First-principles data

At the DFT (r2SCAN) level, N₃PSi (P2₁) shows a net moment of 0.0 μB/atom.
At the DFT (PBE) level, Ni8P (I4/mmm) shows an energy of formation of -0.1 eV/atom.
At the PBEsol, Reuss's bound at 300 K level, Ta3C2N (R-3m) shows a Reuss bulk modulus at 300 K by PBEsol of 335.3 GPa.
According to r²SCAN+U, sodium manganese oxide (NaMn₃O₆) (C2/m) has a calculated band gap of 1.4 eV.
According to DFT (PBEsol), erbium sulfide (ErS₂) (P4/nmm) has an energy of formation of -1.8 eV/atom.
At the the Bethe-Salpeter equation (on r²SCAN's bands) level, sodium sulfhydrate (NaSH) (R3m) (gap: G0W0) shows a binding energy of the lowest singlet exciton by the Bethe-Salpeter equation of 0.583 eV, a height of the first bright exciton above the lowest singlet of 0.000 meV, a separation of the lowest singlet from the first that isn't dark of 0.000 meV, a total oscillator strength of the first bright exciton of 3.79 per nm³ and a best-polarised oscillator strength of the first bright exciton of 5.7 per nm³.
At the r²SCAN+rVV10 level, rubidium magnesium palladium fluoride (RbMgPdF₅) (Imma) shows a net moment of 0.0 μB/atom.
At the DFT (r2SCAN) level, barium chromium ruthenium oxide (Ba₂CrRuO₆) (P6₃mc) shows a volume of 13 Å³/atom.
According to r²SCAN+rVV10, cubic arsenious oxide has a density of 4.03 g/cm³, an energy above competing phases of 8 meV/atom and a cohesive energy of 4.22 eV/atom. When it is measured, the density is 3.865 g/cm³ (arsenolite, X-ray density) and the cohesive energy is 4.1007 eV per atom (arsenolite, 0 K).
According to DFT (r2SCAN), europium yttrium silver selenide (Eu₂YAgSe₄) (Cmmm) has a volume of 27 Å³/atom.
At the r²SCAN+U level, magnesium manganese oxide (Mg₂MnO₄) (Cmmm) shows an energy of formation of -2.6 eV/atom.
At the r²SCAN+U level, perovskite iron titanium trioxide shows a net moment of 0.0 μB/atom.
According to r²SCAN+D4, mercury dibromide (HgBr₂) (Pbca) has a density of 6.08 g/cm³ and an energy above competing phases of 29 meV/atom. Experimentally, HgBr2 (rhombic, Cmc21) has a density of 6.109 g/cm³ (298 K).
According to DFT (r2SCAN), gadolinium orthoborate (GdBO₃) (Pnma) has a calculated band gap of 3.4 eV.
According to DFT (r2SCAN), ReCo₂Pd₂ intermetallic (P6₃/mmc) has a largest atomic moment of 1.92 μB, a magnetisation of 0.00 T, a size of the spin polarisation at Fermi level of 0.0 % and a lead of parallel spins over the best other order of -60 meV per magnetic atom.
According to an optimally tuned hybrid (PBE-based, with a spin-orbit correction), Cs2TiBr6 (Fm-3m) has a calculated excess of the least direct gap over the band gap, by the optimally tuned hybrid of 0.06 eV.
At the PBEsol+DMFT at 600 K level, wurtzite CoO (P63mc) shows a magnetic ions' share of the states at the poorer edge of the gap by DMFT, taken as 0 if there is no gap or a wide band sets it of 0.0 % and a mean lasting moment of the Co atoms by DMFT of 2.9 μB.
According to r²SCAN+U, chromium rhodium vanadium oxide (CrRh₂VO₆) (Pc) has an energy of formation of -1.7 eV/atom.
According to r²SCAN+rVV10, lead chloroiodide (PbICl) (Pnma) has a density of 6.79 g/cm³, an energy above competing phases of -6 meV/atom and a cohesive energy of 3.06 eV/atom.
At the hybrid DFT (HSE06) level, Be₂CsF₈NaTl₂ (P3m1) shows a calculated band gap of 5.7 eV.
According to r²SCAN+rVV10, RbSnSb (P63mc) has a volume of 38 Å³/atom.
At the DFT (r2SCAN) level, nickel mercury oxide (Ni₂Hg₁₅O₃) (C2/m) shows a density of 12.56 g/cm³, a cohesive energy of 1.47 eV/atom and a states at Fermi level of 0.35 per eV per atom.
At the hybrid DFT (HSE06) level, Ac4Te5Se (P21/m) shows a calculated least direct gap of 1.01 eV.
According to r²SCAN+U, manganese oxide (Mn₃O₅) (P1̄) has a magnetisation of 0.00 T and a lead of parallel spins over the best other order of -4 meV per magnetic atom.
According to DFT (PBE), L12 Fe₃Ga has a density of 8.07 g/cm³, an energy above competing phases of -49 meV/atom, a cohesive energy of 4.47 eV/atom and a states at Fermi level of 0.42 per eV per atom.
At the hybrid DFT (HSE06) level, barium copper tin oxide (Ba₄Cu₃SnO₉) (Pm3̄n) shows a calculated least direct gap of 2.76 eV.
At the DFT (r2SCAN) level, Ce2GdSi6 (P6/mmm) shows a shear modulus of 42 GPa and a Young's modulus of 110 GPa.
According to DFT (r2SCAN), barium praseodymium manganese oxide (BaPrMn₂O₅) (P4/mmm) (remark: 4f moments left out) has a largest atomic moment of 3.53 μB, a magnetisation of 0.00 T, a size of the spin polarisation at Fermi level of 0.0 % and a lead of parallel spins over the best other order of -135 meV per magnetic atom.
At the r²SCAN+rVV10 level, BiCaClO₂ (Amm2) shows a volume of 19 Å³/atom.
According to hybrid DFT (HSE06), lead(II) metavanadate (PbV₂O₆) (C2/m) has a calculated least direct gap of 2.97 eV. Experimentally, PbV2O6 (Pnma) has a band gap of 2.6 eV.
According to DFT (r2SCAN), Y₃Mg₄Ga₂ intermetallic (P6̄2m) has a volume of 24 Å³/atom.
According to DFT (r2SCAN), calcium palladium germanide (CaPd₅Ge₃) (Cmcm) has a net moment of 0.0 μB/atom.